At the revPBE+D3 level, TmPt3 (space group Pm-3m) (remark: 4f moments left out) shows a total magnetic moment per atom of 0.00 μB per atom.
At the DFT-LDA level, europium selenide (EuSe₂) (space group I4/mcm, tetragonal) (remark: in its own antiferromagnetic order) shows a total magnetic moment per atom of 0.00 μB per atom. Measurements on it find a saturation moment per atom of 2.333 μB (tetragonal, single crystal, in a saturating field, 2 K, isothermal magnetisation).
According to MS2, the Co-Ga compound CoGa₃ (space group P4₂/mnm, tetragonal) has a total magnetic moment per atom of 0.00 μB per atom.
According to vdW-DF3-opt2, molybdenum bromide (MoBr₃) (space group Pmmn, orthorhombic) (remark: in its own antiferromagnetic order) has a total magnetic moment per atom of 0.00 μB per atom.
According to B3LYP, rock-salt UO has a total magnetic moment per atom of 1.33 μB per atom.
At the optB88-vdW level, cerium cobalt boride (CeCo₃B₂) (space group P6/mmm, hexagonal) shows a total magnetic moment per atom of 0.00 μB per atom.
According to optB86b-vdW, C15 ZrMo₂ has a total magnetic moment per atom of 0.00 μB per atom.
At the BLYP level, A15 Ti₃Au shows a total magnetic moment per atom of 0.00 μB per atom.
At the PBE0 level, rutile FeF₂ (space group P4₂/mnm, tetragonal) (remark: in its own antiferromagnetic order) shows a total magnetic moment per atom of 0.00 μB per atom. Experiment gives FeF2 (amorphous) a saturation moment per atom of 1.3 μB (film, approximate; saturated at high field, below 21 K, magnetization).
At the revTPSS level, Magnéli phase V₄O₇ shows a total magnetic moment per atom of 0.55 μB per atom.
At the r²SCAN+D4 level, inverse spinel MgFe₂O₄ (space group Imma, orthorhombic) shows a total magnetic moment per atom of 0.00 μB per atom. In the lab, MgFe2O4 (spinel, Fd-3m) shows a saturation moment per atom of 0.157 μB (extrapolated to 0 K).
According to vdW-DF3-opt2, cesium manganese bromide (CsMnBr₃) (space group P6₃/mmc, hexagonal) (remark: in its own antiferromagnetic order) has a total magnetic moment per atom of 0.00 μB per atom.
At the vdW-DF-cx level, orthorhombic La₄Ni₃O₁₀ (space group Cmce, orthorhombic) shows a total magnetic moment per atom of 0.00 μB per atom.
According to HSE06+D3, 1T-VSe₂ (space group P3̄m1, trigonal) (remark: in its own antiferromagnetic order) has a total magnetic moment per atom of 0.00 μB per atom.
According to optB86b-vdW, Heusler Ni₂VGa has a total magnetic moment per atom of 0.00 μB per atom.
According to DFT (r2SCAN), chromium silicide (CrSi) (space group P2₁3, cubic) (remark: in its own antiferromagnetic order) has a total magnetic moment per atom of 0.00 μB per atom.
At the LAK level, Cr5Si3 (space group I4/mcm) (remark: in its own antiferromagnetic order) shows a total magnetic moment per atom of 0.00 μB per atom.
At the DFT (PBE) level, barium manganese fluoride (BaMnF₄) (space group Cmc2₁, orthorhombic) (remark: in its own antiferromagnetic order) shows a total magnetic moment per atom of 0.00 μB per atom.
At the BEEF-vdW level, delafossite PdCrO₂ (remark: in its own antiferromagnetic order) shows a total magnetic moment per atom of 0.00 μB per atom.
According to r²SCANh, cesium gadolinium mercury selenide (CsGdHgSe₃) (space group Cmcm, orthorhombic) (remark: in its own antiferromagnetic order) has a total magnetic moment per atom of 0.00 μB per atom.
At the RPBE level, the Pd-Hf-Ga compound Pd₂HfGa (space group Fm3̄m, cubic) shows a total magnetic moment per atom of 0.00 μB per atom.
According to DFT (r2SCAN), EuF2 (space group Fm-3m) has a total magnetic moment per atom of 2.33 μB per atom.
According to r²SCAN+D3, C14 TiCr₂ (space group P6₃/mmc, hexagonal) has a total magnetic moment per atom of 0.00 μB per atom.
According to AM05, GdAlO₃ perovskite (remark: in its own antiferromagnetic order) has a total magnetic moment per atom of 0.00 μB per atom.
At the DFT-LDA level, NaOsO3 (space group Pnma) shows a total magnetic moment per atom of 0.00 μB per atom.
At the rVV10 level, A15 Ti₃Ir (space group Pm3̄n, cubic) shows a total magnetic moment per atom of 0.00 μB per atom.
At the RPBE level, Heusler Co₂TiAl shows a total magnetic moment per atom of 0.25 μB per atom. Experiment gives it a saturation moment per atom of 0.185 μB.
According to PBE+D3, MnPS₃ (space group C2/m, monoclinic) (remark: D3 may have made this false; in its own antiferromagnetic order) has a total magnetic moment per atom of 0.00 μB per atom.
At the revTPSS level, the Mn-Ga compound MnGa₄ (space group Im3̄m, cubic) (remark: in its own antiferromagnetic order) shows a total magnetic moment per atom of 0.00 μB per atom.
According to BEEF-vdW, half-Heusler TiCoSn has a total magnetic moment per atom of 0.30 μB per atom. Experimentally, it has a saturation moment per atom of 0.119 μB (C1_b half-Heusler).
At the rVV10 level, CeRu4P12 (space group Im-3) shows a total magnetic moment per atom of 0.00 μB per atom.
At the MS2 level, manganese tantalum oxide (Mn₃Ta₂O₈) (space group I4₁/a, tetragonal) (remark: in its own antiferromagnetic order) shows a total magnetic moment per atom of 0.00 μB per atom.